Computed values

When FeNb2S6 in Cm, monoclinic (-0.8% [010] uniaxial strain) is calculated with DSH, the computed band gap is 1.72 eV. We ran HSE on EuPtAl2 in Cmcm and found that its computed band gap is 0.00 eV. When MgCd2Zn3S6 in P3m1, trigonal (under biaxial strain of +1% in the (11-20) plane) is calculated with GW (G0W0 from PBE), the computed band gap is 2.39 eV. We ran r²SCAN on Zr3NbAl2N2 in P3m1, trigonal and found that its computed band gap is 0.00 eV. We ran GW (G0W0 from r2SCAN) on BaZrO3 in I4/mcm, tetragonal (applied [100]–[001] shear of +4.5%) and found that its computed band gap is 4.80 eV. When unstrained BaZrO3 (Pm-3m) is measured, the band gap is 4.97 eV (powder, 295 K, diffuse reflectance). When CsO2Cl in Cmcm, orthorhombic (under biaxial strain of -3% in the (100) plane) is calculated with GLLB-SC, the computed band gap is 4.93 eV. We ran HSE on HfTi3O8 in Immm (+1.6% uniaxial strain along [100]) and found that its computed band gap is 3.53 eV. When Fe2Pd3Au in P4/mmm, tetragonal (ferromagnetic order) is calculated with GGA-PBEsol, the computed band gap is 0.00 eV. When Ba3CaHf2S8 in P-3m1 is calculated with HSE, the computed band gap is 3.20 eV. We ran HSE on coesite (SiO2) in C2/c, monoclinic (under biaxial strain of +2% in the (100) plane) and found that its computed band gap is 7.45 eV. Measurements on unstrained SiO2 (amorphous) find a band gap of 8.9 eV (approximate). We ran HSE on RbMg4Bi3 in P4/mmm, tetragonal and found that its computed band gap is 1.03 eV. When Ta3Co2Cu in P4/mmm, tetragonal is calculated with r²SCAN, the computed band gap is 0.00 eV.